How well do first-principles methods describe C12H12Cl4N2Pt (P-1)?

### Volume
| source | value | notes |
|---|---|---|
| PET-OMat-S+D3(BJ) (machine-learned potential) | 11.41 Å³/atom | calculated |
| rVV10 | 11.56 Å³/atom | calculated |
| r2SCAN+rVV10 | 11.3 Å³/atom | calculated |
| r2SCAN+D3(BJ) | 11.45 Å³/atom | calculated |
| lab | 11.68 Å³/atom | 173 K, diffraction |